Simulation summary

KMgAs (P4/nmm) was studied in r2SCAN+rVV10, where its volume equals 26.3 A^3/atom.
monoclinic NiO$_{12}$Ru$_{2}$Sr$_{6}$ (C2/m) was studied in r2SCAN+U, where its volume equals 13.7 A^3/atom.
hexagonal Dy$_{6}$FeTe$_{2}$ (P$\bar{6}$2m) was studied in r2SCAN+rVV10, where its volume equals 26.2 A^3/atom. When it is measured, the volume is 26.18 Å³/atom (diffraction).
Within r2SCAN+rVV10, monoclinic Ca$_{6}$Se$_{5}$ (C2/m) is found to have a volume of 27.6 A^3/atom.
Within r2SCAN, NiAs-type AsTi is found to have a volume of 17.6 A^3/atom.
Within r2SCAN, Bi3CuO6 (Cmc21) is found to have a volume of 14.5 A^3/atom.
Within r2SCAN, CaMn2PN (Cmcm) is found to have a volume of 14.5 A^3/atom.
AlTa2O6 (P42/mnm) was studied in r2SCAN, where its volume equals 10.7 A^3/atom.
Within r2SCAN+U, B-phase O$_{2}$V is found to have a volume of 11.4 A^3/atom. Experimentally, O2V (C2/m) has a volume of 11.42 Å³/atom (diffraction).
Cu2SO4 (Fddd) was studied in r2SCAN+rVV10, where its volume equals 12.1 A^3/atom.
Within r2SCAN, monoclinic Al$_{3}$CaLaO$_{7}$ (P2$_{1}$) is found to have a volume of 13.1 A^3/atom.
In2SeS (P3m1) was studied in r2SCAN+rVV10, where its volume equals 32.2 A^3/atom.
Bi$_{2}$O$_{7}$Ru$_{2}$ pyrochlore was studied in r2SCAN, where its volume equals 12.5 A^3/atom.
MnInCr4S8 (F-43m) was studied in r2SCAN, where its volume equals 19.0 A^3/atom.
Within r2SCAN, monoclinic Al$_{10}$Ba$_{3}$O$_{20}$Pd (C2/m) is found to have a volume of 12.4 A^3/atom.
Ti(PO4)F (C2/c) was studied in r2SCAN, where its volume equals 12.0 A^3/atom.